| Compound | Symmetry | System | experiment | Theory | Volume [A^3/atom] |
|---|---|---|---|---|---|
| Ni4Zn3Si | #123 | - | - | r2SCAN meta-GGA | 11.4 |
| HgInGaSe4 | #82 | - | - | r2SCAN+rVV10 | 27.4 |
| RaAg2GeS4 | I-42m | - | - | r2SCAN+rVV10 | 24.0 |
| CuGePSe | Pca21 | - | - | r2SCAN meta-GGA | 20.3 |
| Ti3CO | #15 | - | - | r2SCAN meta-GGA | 11.7 |
| BaSrAg3 | #63 | - | - | r2SCAN meta-GGA | 30.6 |
| Zr2CuAs | #11 | - | - | r2SCAN meta-GGA | 18.0 |
| SbBr3 | #62 | - | volume = 34.31 Å³/atom (diffraction) | r2SCAN+rVV10 | 33.2 |
| ZrCu5B2 | #71 | - | - | r2SCAN meta-GGA | 11.3 |
| CsCl-type ZrOs | - | - | volume = 17.37 Å³/atom (diffraction) | DFT-LDA | 16.8 |
| Hf3CuN | #63 | - | - | r2SCAN meta-GGA | 15.8 |
| 4H-SnS2 | - | - | - | r2SCAN+rVV10 | 23.1 |
| Gd3Pd4Si4 | #71 | - | - | r2SCAN+rVV10 | 18.7 |
| Tb4P3 | #166 | - | - | r2SCAN+D4 | 25.2 |
| Cs2SiSe4 | #12 | - | volume = 35.12 Å³/atom (298 K, diffraction) | r2SCAN+rVV10 | 34.9 |
| RePt8Ga7Sn8 | #216 | NM calculation | - | r2SCAN meta-GGA | 19.9 |